Simulation summary

Within PET-MAD-S 1.6 (machine-learned potential), Rb2GeClBr5 (I4mm) (+1.6% biaxial strain in the (001) plane) is found to have an atomic volume of 32.0 Å3/atom. HfWO4 (P4/nmm) was studied in r2SCAN meta-GGA, where its atomic volume equals 10.3 Å3/atom. NiCu9 (Cm) was studied in r2SCAN meta-GGA, where its atomic volume equals 11.4 Å3/atom. Within GGA-PBEsol, PuPb (Cmmm) is found to have an atomic volume of 26.4 Å3/atom. Within r2SCAN meta-GGA, TaW5Ti (Fmm2) is found to have an atomic volume of 16.2 Å3/atom. FeB2 (Pmmn) was studied in optPBE-vdW, where its atomic volume equals 7.8 Å3/atom. Measurements on FeB2 (P6/mmm) find a volume of 8.12 Å³/atom (diffraction). MgLi2SiTe4 (I-42m) was studied in HSE06 hybrid DFT, where its atomic volume equals 30.2 Å3/atom. Ge6Si5C3 (Cm) (under 6 GPa) was studied in r2SCAN meta-GGA, where its atomic volume equals 15.9 Å3/atom. Within optPBE-vdW, SrMg2AgSi (I4mm) is found to have an atomic volume of 23.9 Å3/atom. Within GGA-PBEsol, MnHgF2 (C2/m) is found to have an atomic volume of 18.7 Å3/atom. TiWNi2Al4 (Pmm2) was studied in GGA-PBEsol, where its atomic volume equals 13.7 Å3/atom. Within GGA-PBEsol, RbBrCl2 (R-3m) ((0001)-plane biaxial strain: -2%) is found to have an atomic volume of 28.5 Å3/atom. InCuO (P21/m) (under 3 GPa) was studied in r2SCAN meta-GGA, where its atomic volume equals 16.1 Å3/atom. Within GGA-PBEsol, KScHf2O6 (P4/mmm) (under 6 GPa) is found to have an atomic volume of 12.6 Å3/atom. Zr4Si2CN (P-3m1) was studied in MACE-MPA-0 (machine-learned potential), where its atomic volume equals 15.9 Å3/atom. ReNi4 (I4/m) was studied in SevenNet-0 (machine-learned potential), where its atomic volume equals 11.6 Å3/atom. Within HSE06 hybrid DFT, Zr (Fm-3m) is found to have an atomic volume of 23.4 Å3/atom. Experimentally, Zr (Im-3m) has a volume of 23.72 Å³/atom (diffraction). Within r2SCAN meta-GGA, ordered AgCd0.5Zn1.5GaS4 (P1) (-1.5% [010] uniaxial strain) is found to have an atomic volume of 21.1 Å3/atom. Within HISS, LaNiO6Cl (P312) (remark: not the ground state) is found to have an atomic volume of 11.6 Å3/atom. YV2Ru3 (P4/mmm) (at 12 GPa) was studied in r2SCAN meta-GGA, where its atomic volume equals 14.6 Å3/atom. Within DFT-LDA, FeI3 (P-31m) (remark: doubtful) is found to have an atomic volume of 28.0 Å3/atom. UCo2Ni2In (P-4m2) was studied in r2SCAN+rVV10, where its atomic volume equals 13.6 Å3/atom. Rh5Ag (Cmmm) was studied in r2SCAN meta-GGA, where its atomic volume equals 14.3 Å3/atom. Within PET-MAD-S 1.6 (machine-learned potential), IrSb2 (Fm-3m) is found to have an atomic volume of 22.4 Å3/atom. MnNi5Ga6 (Immm) ((001)-plane biaxial strain: -2%) was studied in r2SCAN meta-GGA (remark: not the ground state; doubtful: it relaxed to a cell whose proportions differ from the given one's by over 8%), where its atomic volume equals 12.1 Å3/atom. Sc2MoS (R-3m) was studied in DFT-LDA, where its atomic volume equals 17.3 Å3/atom. Within PET-MAD-S 1.6 (machine-learned potential), IrSi (P63/mmc) is found to have an atomic volume of 15.0 Å3/atom. Measurements on IrSi (Pnma) find a volume of 13.99 Å³/atom (diffraction). FePt5 (C2/m) was studied in EAM (force field), where its atomic volume equals 14.3 Å3/atom. Within r2SCAN meta-GGA, MgCu2SiTe3S (Pc) is found to have an atomic volume of 25.2 Å3/atom. Within r2SCAN meta-GGA, NbNiGe (P4/nmm) is found to have an atomic volume of 14.2 Å3/atom. VSb3Te8 (R-3m) was studied in vdW-DF2, where its atomic volume equals 36.5 Å3/atom. GdSbO4 (P2/c) was studied in GGA-PBEsol, where its atomic volume equals 12.8 Å3/atom.